Task: estimate the r2SCAN result for tetragonal MnGaSi in No. 139 (-1% biaxial strain parallel to (001)).
Answer: lowest optical phonon at the zone centre (negative if imaginary) 93.36 cm⁻¹

Task: estimate the WC result for trigonal Ba3Mg2 in No. 164.
Answer: formation energy 0.10 eV/atom

Task: estimate the r2SCAN result for hexagonal SrPt2Al9 in No. 191.
Answer: density 5.191 g/cm³, mean distance to the nearest neighbour 2.615 Å, lattice constant a 8.147 Å, lattice constant c 4.010 Å and mean distance from the Pt site to its 9 nearest neighbours 2.570 Å

Task: estimate the PBEsol result for CdSnGeZnS4 in Pm.
Answer: transverse speed of sound in a polycrystal 1.710 km/s and elastic Debye temperature 202.1 K

Task: estimate the r2SCAN result for rhombohedral ordered AlAs0.2Sb0.8 in No. 160 (P = 0.5 GPa).
Answer: lowest optical phonon at the zone centre (negative if imaginary) 40.60 cm⁻¹, mean lattice thermal conductivity at 300 K 37.31 W/(m K), lattice thermal conductivity across the c axis at 300 K 41.81 W/(m K) and mean lattice thermal conductivity at 300 K with a single isotope of each element 38.23 W/(m K)

Task: estimate the HSE06 result for orthorhombic AlB2PAs2 in No. 44 (+1.2% strain applied along the [010] axis).
Answer: calculated smallest direct gap 1.980 eV, energy relative to the unstrained cell 1.596 meV/atom and uniaxial stress, positive in tension 2.729 GPa

Q: What does r²SCAN+rVV10 give for monoclinic PdSeO3 in No. 11 (-2.4% biaxial strain parallel to (001))?
A: The lowest optical phonon at the zone centre (negative if imaginary) is 97.58 cm⁻¹.

Q: What does PET-OMat-S (machine-learned potential) give for tetragonal Y3Fe2Zn in No. 123?
A: The lowest optical phonon at the zone centre (negative if imaginary) is 51.87 cm⁻¹.

Task: estimate the PBEsol result for hexagonal CaRh3SiGe in No. 187.
Answer: elastic constant C33 332.2 GPa, elastic constant C44 91.98 GPa, Drude plasma energy (mean over directions) 5.098 eV, Drude plasma energy (in the basal plane) 2.975 eV, Drude plasma energy (along c) 7.763 eV and resistivity times mean free path, ρλ (mean over directions) 13.82 10⁻¹⁶ Ω m²

Q: What does HSE06 give for tetragonal CaFeRuGe2 in No. 119?
A: The density of states within about 0.2 eV of the Fermi level is 0.252 states/eV per atom, the spin polarisation near the Fermi level is 25.30 %, the shear modulus (Hill average) is 61.88 GPa, the Young's modulus (Hill average) is 155.7 GPa, the elastic constant C11 is 177.2 GPa and the elastic constant C12 is 74.29 GPa.

Q: What does r²SCANh give for rhombohedral InB4NP4 in No. 160?
A: The calculated band gap is 1.22 eV.

Q: What does PBEsol give for orthorhombic Pb4SSe2Te in No. 65?
A: The lattice constant a is 8.672 Å, the lattice constant b is 12.27 Å, the lattice constant c is 4.340 Å, the density is 8.242 g/cm³ and the mean distance to the nearest neighbour is 3.016 Å.

Task: estimate the r²SCAN+D3(BJ) result for trigonal SnGeSSe3 in No. 156.
Answer: calculated smallest direct gap 0.783 eV

Q: What does PBEsol+SOC give for Zr2AlN3 in Immm?
A: The density of states within about 0.2 eV of the Fermi level is 0.253 states/eV per atom.

Task: estimate the PET-OMat-S (machine-learned potential) result for triclinic Ga7N3Sb2As2 in No. 1.
Answer: formation energy -0.09 eV/atom

Task: estimate the M06-HF result for Cs2Cd2SPo2 in C2/m.
Answer: calculated band gap 6.64 eV

Task: estimate the r2SCAN result for tetragonal Au5AgSi in No. 123.
Answer: volume 17.6 Å³/atom

Task: estimate the r²SCAN+D4 result for Zn4SeS2Te in Cm (+3.6% uniaxial strain along [100]).
Answer: volume 22.6 Å³/atom

Q: What does PBEsol give for monoclinic ScBiS2 in No. 15 (-2.4% strain applied along the [010] axis)?
A: The lowest optical phonon at the zone centre (negative if imaginary) is 35.23 cm⁻¹.

Q: What does MS-PBEl give for orthorhombic AlO in No. 71?
A: The volume is 12.8 Å³/atom.

As measured, unstrained Ni2CuSn (Fm-3m) has a volume of 13.05 Å³/atom (diffraction).
Q: What does r²SCAN+rVV10 give for Ni2CuSn in I4/mmm (+1% biaxial strain in the (001) plane)?
A: The volume is 12.8 Å³/atom.

Q: What does optB88-vdW give for tetragonal Co2Ni4AlGe5 in No. 139 (remark: doubtful: it includes the strain energy of another functional's geometry)?
A: The formation energy is -0.08 eV/atom.

Q: What does r2SCAN give for orthorhombic TaIr2 in No. 63?
A: The formation energy is -0.54 eV/atom.

Task: estimate the PBEsol on HSE06 bands+SOC result for monoclinic YWN3 in No. 6.
Answer: electron mobility at 300 K (mean over directions) 93.86 cm²/(V s), electron mobility at 300 K (in the strained plane, on average) 126.8 cm²/(V s), electron mobility at 300 K (normal to the strained plane) 27.89 cm²/(V s), hole mobility at 300 K (mean over directions) 72.34 cm²/(V s), hole mobility at 300 K (in the strained plane, on average) 92.83 cm²/(V s) and hole mobility at 300 K (normal to the strained plane) 31.35 cm²/(V s)

Task: estimate the PET-OMAD-S+D3(BJ) (machine-learned potential) result for orthorhombic Ga2AlAs3 in No. 36.
Answer: shear modulus (Hill average) 35.62 GPa, Young's modulus (Hill average) 90.88 GPa, highest zone-centre vibration of the computed cell 371.9 cm⁻¹, Poisson's ratio (Hill average) 0.276, Vickers hardness (empirical estimate) 5.378 GPa and longitudinal speed of sound in a polycrystal 4.844 km/s

Q: What does SCAN0 give for trigonal TiAs2O6F2 in No. 147?
A: The calculated smallest direct gap is 5.870 eV.

Q: What does PBEsol give for Ca3As2 in P-3m1?
A: The shear modulus (Hill average) is 15.27 GPa, the Young's modulus (Hill average) is 39.69 GPa, the elastic constant C11 is 79.13 GPa, the elastic constant C12 is 35.97 GPa and the elastic constant C13 is 36.70 GPa.

In experiments on Mg2GeO4 (spinel, Fd-3m), the optical gap is 5.1 eV (film, spectroscopic ellipsometry).
Q: What does r²SCAN+D3(BJ) give for orthorhombic Mg2GeO4 in No. 74 (+2% strain applied along the [001] axis)?
A: The calculated smallest direct gap is 3.841 eV.

Q: What does DSH give for orthorhombic ScGaAl2N4 in No. 25 (under biaxial strain of +4.5% in the (001) plane, other dimensions fixed)?
A: The calculated band gap is 4.15 eV.

Task: estimate the r2SCAN result for tetragonal Mg2PbGeSb4 in No. 82.
Answer: volume 33.9 Å³/atom

Q: What does LDA give for tetragonal MoAg2Cu in No. 139?
A: The density of states within about 0.2 eV of the Fermi level is 0.980 states/eV per atom and the mean Fermi velocity is 2.252 10⁵ m/s.

Task: estimate the SevenNet-l3i5 (machine-learned potential) result for tetragonal Ti2SiC in No. 123 (+1% strain applied along the [100] axis).
Answer: lowest optical phonon at the zone centre (negative if imaginary) -201.1 cm⁻¹